{"formula": "Fe2Pd3Ni3", "sg": "Pmmm", "case": "neutral palladium-on-iron antisite, 32-atom supercell", "xc": "GGA-PBEsol", "density of states within about 0.4 eV of the Fermi energy [states/eV per atom]": 0.912, "spin polarization P close to the Fermi level [%]": -52.56, "total spin moment per cell [Bohr magnetons]": 33.5, "maximum site-projected spin moment [Bohr magnetons]": 3.115}
{"formula": "MgYAl4", "sg": "P-3m1", "case": "substitutional tin impurity at the magnesium site, sublattice concentration 1/6", "xc": "PET-OMAD-S (machine-learned potential)", "ΔE_sub [eV]": 0.2}
{"formula": "Ag2TeI4", "sg": "I4/m", "case": "(100) surface, 8.0 Å film", "xc": "LDA", "remark": "doubtful: it includes the strain energy of another functional's geometry", "surface formation energy [J m-2]": 0.3}
{"formula": "Ni6TiSiGe3", "sg": "P-6m2", "xc": "GGA-PBEsol", "average volume per atom [Å3/atom]": 12}
{"formula": "Mg10Zn3Ga3", "sg": "P-62m", "xc": "r²SCAN", "density of states within about 0.4 eV of the Fermi energy [states/eV per atom]": 0.338}
{"formula": "CaAu2", "sg": "Imma", "case": "neutral Ca vacancy, 24-atom cell", "xc": "GGA-PBEsol", "density of states within about 0.4 eV of the Fermi energy [states/eV per atom]": 0.310}
{"formula": "Ag9Al2Sn", "sg": "P4/mmm", "case": "neutral C interstitial, 24-atom cell", "xc": "GGA-PBEsol", "density of states within about 0.4 eV of the Fermi energy [states/eV per atom]": 0.282}
{"formula": "Ni5As2", "sg": "Ibam", "xc": "r²SCAN", "average volume per atom [Å3/atom]": 12, "expt.": "Ni5As2 (P63cm): volume 11.98 Å³/atom (diffraction)"}